PET-OMat-S (machine-learned potential) gives tetragonal Cs2CuInBr6 (I4/mmm) (+0.75% isotropic strain within the (110) plane) a volume of 35.6 Å³ per atom. DFT-PBEsol predicts that TiNiSi4 (R-3m) (-3% uniaxial strain along [1-100]) has a volume of 14.3 Å³ per atom. DFT-PBE gives Mn3GeC (Pm-3m) a volume of 10.9 Å³ per atom. In the lab, Mn3GeC (I4/mcm) shows a volume of 11.68 Å³/atom (diffraction). PBE+D3(BJ) predicts that monoclinic W2Ti2SSe7 (Pm) has a volume of 20.1 Å³ per atom. DFT-PBEsol predicts that AgV2Sb3 (P-4m2) has a volume of 19.1 Å³ per atom. PBE+U gives MgAgCoF6 (P-31c) a volume of 12.6 Å³ per atom. PET-OMat-S (machine-learned potential) predicts that trigonal Mg2ZnO3 (P-3m1) (+2% isotropic strain within the (0001) plane) has a volume of 10.1 Å³ per atom. DFT-PBE gives rhombohedral HgB2TiO6 (R-3) a volume of 10.9 Å³ per atom. MACE-MPA-0 (machine-learned potential) gives tetragonal LaTiAl2O6 (I-42m) a volume of 10.3 Å³ per atom. PBE+U gives AgCuV2O4 (Cm) a volume of 12.5 Å³ per atom. SevenNet-l3i5+D3(BJ) (machine-learned potential) gives monoclinic Hf3Ti3N4O6 (Cm) (+2.4% isotropic strain within the (001) plane) a volume of 13.1 Å³ per atom. DFT-r2SCAN gives Ru2IrNiSi8 (P2/m) (+0.5% biaxial strain in the (001) plane) a volume of 14.5 Å³ per atom. rev-vdW-DF2 gives hexagonal plumbous oxide (P63mc) a volume of 21.6 Å³ per atom. Measurements on PbO (P4/nmm) find a volume of 19.65 Å³/atom (30 K, diffraction). DFT-PBE gives hexagonal Ti2Al3C4 (P63/mmc) (+0.5% isotropic strain within the (11-20) plane) a volume of 11.0 Å³ per atom. DFT-PBEsol predicts that Al2GaP3 (Imm2) has a volume of 20.4 Å³ per atom. DFT-PBE gives monoclinic ordered Ge0.5Sn2.5N4 (Pm) a volume of 16.2 Å³ per atom.